HSE06@PBE run on Sr3MgPtO6 [R-3c], -2.4% uniaxial strain along [1-100] finished: calculated energy band gap = 4.28 eV
GGA-PBE run on tetragonal tantalum niobium nitride Ta3Nb4N7 [I4/mmm, no. 139], biaxially strained by -2% in the (001) plane finished: density of states within about 0.4 eV of the Fermi energy = 0.446 states/eV per atom, strain energy = 19.27 meV/atom, average in-plane stress (σxx + σyy)/2 (tensile > 0) = -15.18 GPa
PBE+U run on orthorhombic gadolinium cadmium antimonide Gd5Cd2Sb6 [Pbam, no. 55] finished: maximum site-projected spin moment = 6.970 μ_B
GGA-PBE run on face-centered cubic platinum, at p = 4.5 GPa finished: V/N = 15.3 Å^3/atom; vs measured: Pt (Fm-3m) at ambient pressure: volume 15.08 Å³/atom (diffraction)
GGA-PBEsol run on trigonal Ag3Li3PAs [P3m1, no. 156], at p = 10 GPa finished: V/N = 14.3 Å^3/atom
RPBE run on SnSiO4 [C2221] finished: reciprocal of the direction-averaged inverse hole effective mass = 3.917 m₀
PBE+D3 run on SiO2 [C2/c] (remark: doubtful) finished: reciprocal of the direction-averaged inverse hole effective mass = 3.663 m₀
GGA-PBE run on rock-salt zirconium mononitride [Fm-3m, no. 225], biaxially strained by +3% in the (001) plane, cell otherwise fixed finished: mean nearest-neighbour distance = 2.298 Å, distance from zirconium to the closest atom in its first coordination shell = 2.298 Å, maximum first-shell Zr–neighbour separation r_max = 2.367 Å
AM05 run on tetragonal ordered MgS0.5Se0.5 [P-4m2, no. 115] finished: formation enthalpy = -1.31 eV per atom
GGA-PBEsol run on hexagonal chromium tungsten nitride CrWN2 [P-6m2, no. 187] (remark: not the ground state) finished: net magnetization = 0.09 μB per atom
GGA-PBEsol run on LuH3O3 [P63], -3% biaxial strain in the (11-20) plane finished: c lattice constant = 3.318 Å, theoretical density = 6.819 g/cm3, mean nearest-neighbour distance = 1.168 Å, distance from lutetium to the closest atom in its first coordination shell = 2.281 Å, maximum first-shell Lu–neighbour separation r_max = 2.768 Å, strain perpendicular to the (11-20) plane = 4.478 %
HSE06+D3(BJ) run on Ga3P2As [P3m1] finished: calculated direct band gap = 2.209 eV
GGA-PBEsol run on tetragonal vanadium cobalt nickel silicide VCoNiSi [I-4m2, no. 119], at p = 16 GPa finished: Fermi-surface average of vF = 1.985 10⁵ m/s
PBE+D2 run on tetragonal scandium nickel oxide ScNiO3 [P4mm, no. 99] finished: calculated energy band gap = 0.00 eV
DFT-LDA run on monoclinic scandium indium gallium nitride ScInGaN3 [Cm, no. 8], biaxially strained by +0.8% in the (100) plane finished: calculated energy band gap = 1.41 eV
PW91 run on tin platinum selenide SnPtSe4, sheet finished: ionization potential (IP) = 5.95 eV
GGA-PBEsol run on Mn2Zr Laves phase finished: density of states within about 0.4 eV of the Fermi energy = 1.287 states/eV per atom, spin polarization near the Fermi level = 12.95 %
GGA-PBE run on rhombohedral HfMg2SiO6 [R3, no. 146], -1.2% [0001] uniaxial strain finished: V/N = 10.1 Å^3/atom
HSE06@PBE run on RbHg2BO3F2 [R32] finished: calculated energy band gap = 2.47 eV
BLYP run on hexagonal HfBaSi3O9 [P-6c2, no. 188] finished: calculated direct band gap = 5.101 eV
DFT-LDA run on trigonal ordered Ge0.25Si0.75 [P3m1, no. 156], biaxially strained by +3% in the (0001) plane, cell otherwise fixed finished: strain energy = 24.86 meV/atom, average in-plane stress (σxx + σyy)/2 (tensile > 0) = 6.121 GPa
MACE-MPA-0 (machine-learned potential) run on rhombohedral Sn2Cd4SiGeO12 [R-3, no. 148] finished: minimum optical phonon frequency ω_min at the Γ point (imaginary modes negative) = 27.47 cm-1
GGA-PBEsol run on fcc gold (remark: doubtful) finished: B0 = 175 GPa; vs measured: bulk modulus 173.5 GPa (fcc, 298 K)
HSE06@PBE run on GeBrI, sheet, +1.5% biaxial strain in its plane (remark: doubtful) finished: electron affinity (EA) = 3.83 eV
RPBE run on ScInN2 [Cm], -2.4% uniaxial strain along [100] finished: calculated energy band gap = 0.94 eV
DFT-LDA run on orthorhombic ordered Ga0.5Al0.5Sb [Pmc21, no. 26] finished: calculated energy band gap = 0.44 eV
GGA-PBEsol run on cubic TaScSrBaO6 [F-43m, no. 216] finished: V/N = 13.4 Å^3/atom
TPSS run on hexagonal InCaNH2 [P-6m2, no. 187] finished: calculated energy band gap = 0.64 eV
GGA-PBEsol run on rhombohedral Cu2PBr [R3m, no. 160] finished: V/N = 19.3 Å^3/atom
PBE+U run on monoclinic silver chromium fluoride AgCrF5 [P21/c, no. 14] finished: net magnetization = 0.29 μB per atom
GGA-PBE run on trigonal Ga2BP2Sb [P3m1, no. 156] finished: theoretical density = 4.531 g/cm3, mean nearest-neighbour distance = 2.315 Å, unit cell dimension a = 3.831 Å, c lattice constant = 9.628 Å, average nearest-neighbor distance at the 4-coordinate B site = 2.281 Å
GGA-PBE run on Nb2CoAlS2 [Pm], -1.5% uniaxial strain along [100] finished: density of states within about 0.2 eV of the Fermi energy = 0.376 states/eV per atom, strain energy = 2.673 meV/atom, axial stress under uniaxial loading (tensile positive) = -3.697 GPa